| Crystal | Space group | Theory | Remark | Result |
|---|---|---|---|---|
| BaPdPtTlIn | P4/nmm | r2SCAN | - | atomic volume 25.4 Å³ per atom |
| RbLuO2 | #166 | an estimate of Ce³⁺'s light (PBEsol ΔSCF and a learned potential's force constants, scaled to measurement) | - | predicted energy of the 5d–4f luminescence of Ce³⁺ 1.94 eV |
| RbPrSe4 | #125 | HSE06 | 4f levels left out | calculated Eg (direct) 2.12 eV |
| Ca3Ir2 (3-1-24) | #148 | r2SCAN | - | γ_surf 0.79 J/m2 |
| ZnAl2Te4 | #113 | the study of doping limits (r2SCAN, against HSE06's band edges) | - | VBM-referenced Fermi energy at the hole-doping limit 0.60 eV; depth of the n-type pinning level below the bottom of the conduction band 0.84 eV; lower of the n-type and p-type doping limits 0.60 eV |
| As2S11 | P1 | r2SCAN+D4 | - | shear modulus of elasticity 6 GPa; elastic modulus (E) 15 GPa |
| Cs6Sb2Se7 | #4 | HSE06+D3 | - | calculated band-gap energy 2.28 eV |
| CaAgAsO4 | #63 | HSE06 | - | formation energy from the elements -1.73 eV/atom |